Calculated properties

Calculations on a neutral nickel monovacancy (site 4 of 5) in orthorhombic PtPd2Ni5 (Pmm2) (calculated in a cell of 32 atoms) with r2SCAN yield a largest on-site spin moment of 0.974 μB.
With HISS, we obtain for a sheet of monoclinic PbMn2Br6 (C2/m) (2 monolayers) a largest on-site spin moment of 4.698 μB.
With r²SCAN+D3(BJ), we obtain for monoclinic CuZrI6 (C2) a largest on-site spin moment of 0.351 μB.
Calculations on a substitutional niobium impurity at the lutetium site (site 2 of 2) in X1-Lu2SiO5 (1/8 substitution) with PBEsol (remark: doubtful: two programs disagree under PBEsol) yield a largest on-site spin moment of 1.071 μB.
With PBEsol, we obtain for a (001) slab of sanguite (KCuCl3) (film thickness 8.6 Å) (remark: not the ground state; doubtful) a largest on-site spin moment of 0.192 μB.
With PBEsol, we obtain for a substitutional sulfur impurity at the chlorine site in monoclinic Sr2CN2ClBr (Cm) (1/6 substitution) (remark: doubtful: two programs disagree under PBEsol) a largest on-site spin moment of 0.628 μB.
With r2SCAN, we obtain for Ba2YOsO6 (Fm-3m) (remark: not the ground state) a largest on-site spin moment of 1.609 μB. Experiment gives Ba2YOsO6 (Fm-3m) an ordered moment of 1.65 μB (for Os, at 3.5 K, by neutron diffraction, on a powder).
With DSH, we obtain for a substitutional phosphorus impurity at the oxygen site in cubic AlNbO4 (F-43m) (1/16 substitution) (remark: doubtful: differences from other cells or methods may come from unequal k-meshes, smearings or other settings) a largest on-site spin moment of 0.366 μB.
With HISS, we obtain for a (110) slab of monoclinic Tl2ReCl2Br4 (C2/m) (film thickness 11.5 Å) (remark: not the ground state) a largest on-site spin moment of 2.180 μB.
With r2SCAN, we obtain for rhombohedral YCuF6 (R-3) a largest on-site spin moment of 1.266 μB.
With HSE03, we obtain for Cu3Nb2O8 (P-1) (remark: not the ground state) a largest on-site spin moment of 0.747 μB. Measurements on Cu3Nb2O8 (P-1) find an ordered moment of 0.69 μB (triclinic, polar helicoidal magnetic phase, powder, for Cu, 1.6 K).
Calculations on a (11-20) slab of trigonal InMnVF6 (P312) (film thickness 5.5 Å) with PBEsol yield a largest on-site spin moment of 4.178 μB.
Calculations on NaSr3RuO6 (R-3c) with r2SCAN (remark: not the ground state) yield a largest on-site spin moment of 1.773 μB.
With PBEsol, we obtain for the (100) surface of EuZnSbF (P4/nmm) (8.5 Å film) a largest on-site spin moment of 6.724 μB.
With r2SCAN, we obtain for a substitutional palladium impurity at the nickel site in rhombohedral HNiOF (R3m) (1/7 substitution) a largest on-site spin moment of 1.702 μB.
Calculations on a substitutional arsenic impurity at the sulfur site (site 1 of 4) in monoclinic CsCrP2S7 (C2) (1/28 substitution) with r²SCAN+rVV10 yield a largest on-site spin moment of 2.838 μB.